Computed values

DFT-HSE06 run on orthorhombic intermetallic MnFe4Ni (010) surface [Amm2], 8.5 Å film (remark: doubtful: it includes the strain energy of another functional's geometry) finished: surface energy = 1.75 J/m2
optPBE-vdW run on orthorhombic Ti3MoCo2Si3 (titanium molybdenum cobalt silicide) [Amm2] finished: density of states within about 0.2 eV of the Fermi level = 0.587 states/eV per atom
mBEEF run on tetragonal intermetallic Mg2Y [I4_1/amd] (remark: doubtful: it includes the strain energy of another functional's geometry) finished: energy of formation = -0.05 eV/atom; vs experimental value: Mg2Y (P63/mmc): formation enthalpy -42.61 kJ/mol, or -0.1472 eV/atom (calorimetry)
HSEsol run on rhombohedral Hf2CSn (11-20) surface [R3m], 6.6 Å film (remark: doubtful: it includes the strain energy of another functional's geometry) finished: surface energy = 2.40 J/m2
HSE03 run on monoclinic BiSb2GaTe6 [Cm] finished: theoretical smallest direct gap = 0.622 eV
SG4 run on hexagonal Hf2MoN3 (hafnium molybdenum nitride) [P-6m2], neutral V_N center (site 2 of 3), 48-atom cell finished: density of states within about 0.4 eV of the Fermi level = 0.501 states/eV per atom
HSE06+D3 run on TiSnPtS6 [R3] finished: theoretical band gap = 1.56 eV
DFT-HSE06 run on tetragonal intermetallic Ti5InGa2 [I4/mcm], neutral In_Ti center (11-fold site), 32-atom cell, from the pure elements (remark: doubtful: it includes the strain energy of another functional's geometry) finished: defect formation energy = 0.23 eV
r²SCAN+D3(BJ) run on Sc6Zr3S2O [C2/m] finished: volume = 20.0 Å³/atom
DFT-PBEsol run on cubic intermetallic BaBi3 [Pm-3m], Si_Bi center, 1 in 24 (remark: doubtful: the cell's symmetry or starting geometry may have kept it from a lower structure) finished: substitution energy = 1.40 eV
HISS run on orthorhombic SiSn [Fmmm], neutral V_Si center, 32-atom cell finished: density of states within about 0.4 eV of the Fermi level = 0.113 states/eV per atom
DFT-r2SCAN run on rhombohedral In4P3Sb (11-20) surface [R3m], 8.5 Å film finished: ionization energy = 5.20 eV
DD-r²SCANH run on tetragonal InGa2AlP4 (indium gallium aluminum phosphide) [I-4], neutral In_Ga center (site 1 of 2), 40-atom cell finished: theoretical widest gap near the Fermi level = 2.455 eV, theoretical gap between filled and empty levels = 2.455 eV
optB88-vdW run on tetragonal Pt5InGe (platinum indium germanide) [P4/mmm], Ir_Pt center (12-fold site), 1 in 20 finished: density of states within about 0.4 eV of the Fermi level = 0.550 states/eV per atom
DFT-r2SCAN run on tetragonal intermetallic IrPd3 [I4/mmm], neutral V_Ir center, 32-atom cell finished: mean outward shift of the defect site's first shell of neighbours = -0.011 Å, largest shift of a host atom = 0.019 Å
DFT-HSE06 run on monoclinic intermetallic AuAg3 (010) surface [C2/m], 8.6 Å film finished: work function = 4.21 eV
HSE12 run on Pb2CdSnSe4 [R3m] finished: theoretical smallest direct gap = 0.795 eV
HSE12s run on hexagonal intermetallic Hf3RhCo2Al3 (10-10) surface [P-62m], 5.9 Å film (remark: doubtful) finished: density of states within about 0.2 eV of the Fermi level = 0.767 states/eV per atom
DFT-PBEsol run on tetragonal CeSi2 (cerium silicide) [I4_1/amd] finished: density of states within about 0.2 eV of the Fermi level = 1.588 states/eV per atom
r²SCAN+SOC run on orthorhombic intermetallic Pd4Au5 [Immm] finished: density of states within about 0.2 eV of the Fermi level = 0.515 states/eV per atom
DFT-PBEsol run on orthorhombic Cr4AlB6 (chromium aluminum boride) [Cmmm] finished: density of states within about 0.4 eV of the Fermi level = 0.527 states/eV per atom
DFT-r2SCAN run on orthorhombic Nb5Si3 (niobium silicide) [Fmmm], Pt_Nb center (11-fold site), 1 in 20 finished: lattice constant a = 9.322 Å, lattice constant b = 9.312 Å, lattice constant c = 11.84 Å, mean distance from the doped site to its 11 nearest neighbours = 2.872 Å, change in volume per atom = -0.305 %
MACE-MPA-0 (machine-learned potential) run on hexagonal intermetallic Ni3InSn2 [P6/mmm], Ga_In center, 1 in 6 finished: substitution energy = -0.15 eV
optB88-vdW run on monoclinic intermetallic Pd6CuIn5 [C2/m], neutral Cu_In center (site 3 of 3), 24-atom cell, from the pure elements (remark: doubtful: it includes the strain energy of another functional's geometry) finished: defect formation energy = 0.05 eV
SCAN+rVV10 run on tetragonal intermetallic YAu2Al2 [I4/mmm] finished: density of states within about 0.4 eV of the Fermi level = 0.456 states/eV per atom
DFT-HSE06 run on triclinic HfTi2O6 (hafnium titanium oxide) [P1], neutral V_O center (site 3 of 6), 36-atom cell (remark: doubtful: two programs disagree under PBEsol) finished: net spin moment of the cell = 2 μB
DFT-PBEsol run on monoclinic HgPb2Br4 (mercury lead bromide) [C2/m] finished: volume = 36.7 Å³/atom
DFT (LDA) run on orthorhombic Zr3AlO (zirconium aluminum oxide) [Cmcm] finished: density of states within about 0.4 eV of the Fermi level = 0.631 states/eV per atom
DFT-HSE06 run on Au4Cu2Zn3 [C2/m], (010) surface, 3.8 Å film (remark: doubtful: it includes the strain energy of another functional's geometry) finished: surface energy = 1.11 J/m2
DFT-PBEsol run on monoclinic Na3Ag2AuC6 (sodium silver gold carbide) [C2/m] finished: longitudinal speed of sound in a polycrystal = 4.177 km/s, transverse speed of sound in a polycrystal = 2.280 km/s, elastic Debye temperature = 288.6 K
DFT-r2SCAN run on monoclinic YScHf2P4 (yttrium scandium hafnium phosphide) [P2/m], Sb_P center (next to 3 Hf, 1 Sc and 2 Y), 1 in 16 finished: lattice constant a = 6.574 Å, lattice constant b = 3.804 Å, lattice constant c = 6.633 Å, mean distance from the doped site to its 6 nearest neighbours = 2.845 Å, change in volume per atom = 2.109 %
DFT-PBEsol run on rhombohedral LiIrF6 (lithium iridium fluoride) [R-3] finished: volume = 13.0 Å³/atom; vs experimental value: volume 12.60 Å³/atom (diffraction)